Calculated properties

* tetragonal MnPrSi (No. 129): r²SCAN density 5.78 g/cm³, energy above competing phases -55 meV/atom, states at Fermi level 0.54 per eV per atom
* monoclinic Cu₄Al₃SbS₈O₃₂(2 0 1̄) surface (No. 12): r²SCAN surface energy 0.2 J/m2
* Pb4SnTe5 (I4/mmm), (110) surface: r2SCAN+rVV10 surface energy 0.3 J/m2
* Na2ReO3 (P63/mcm): r2SCAN+rVV10 volume 13 Å³/atom
* Ta6Nb (R-3), (11-20) surface: r2SCAN+rVV10 work function 4.2 eV
* hexagonal Ti₂PSe (No. 187): r²SCAN volume 17 Å³/atom
* brownmillerite-type In₂Sr₂O₅: r²SCAN density 5.73 g/cm³, energy above competing phases 46 meV/atom, cohesive energy 4.87 eV/atom
* cubic IrYSi(5 2 0) surface (No. 198): r²SCAN surface energy 1.7 J/m2
* rhombohedral Sc₂CS (No. 166): r²SCAN density 3.65 g/cm³, energy above competing phases -62 meV/atom, cohesive energy 6.21 eV/atom, states at Fermi level 0.03 per eV per atom
* tetragonal Al₆NbZr(1 0 1) surface (No. 123): r²SCAN surface energy 1.8 J/m2
* monoclinic lanthanum orthoniobate (LaNbO₄) (No. 14): r²SCAN energy of formation -3.3 eV/atom
* cubic GaMn₃C (No. 221): r2SCAN+rVV10 largest atomic moment 3.04 μB, magnetisation 0.00 T, size of the spin polarisation at Fermi level 0.00 %, lead of parallel spins over the best other order -15 meV per magnetic atom; vs expt.: ordered moment 1.54 μB (powder, for Mn, 150 K, neutron diffraction), saturation moment per atom 0.6622 μB (powder, in a saturating field, 4.2 K, high-field magnetisation)
* Cd4SeS3 (Pmn21): a calculation of effective masses (r2SCAN on HSE06+D3's structure, without spin-orbit coupling) density-of-states mass of the electrons 0.15 mₑ, density-of-states mass of the holes 1.62 mₑ, mean hole mass 1.14 mₑ, electrons' least distance to the next band, among the states near their edge 1.46 eV, electron mass in the lightest direction 0.15 mₑ, electron mass in the heaviest direction 0.16 mₑ
* cubic GaAg₉Se₆ (No. 198): HSE theoretical least direct gap 0.68 eV, theoretical band gap with spin-orbit coupling 0.62 eV
* CsAu2In5 (Immm): r²SCAN net moment 0.0 μB/atom
* orthorhombic Ta₂HfC₃ (No. 71): r2SCAN+rVV10 energy of formation -0.9 eV/atom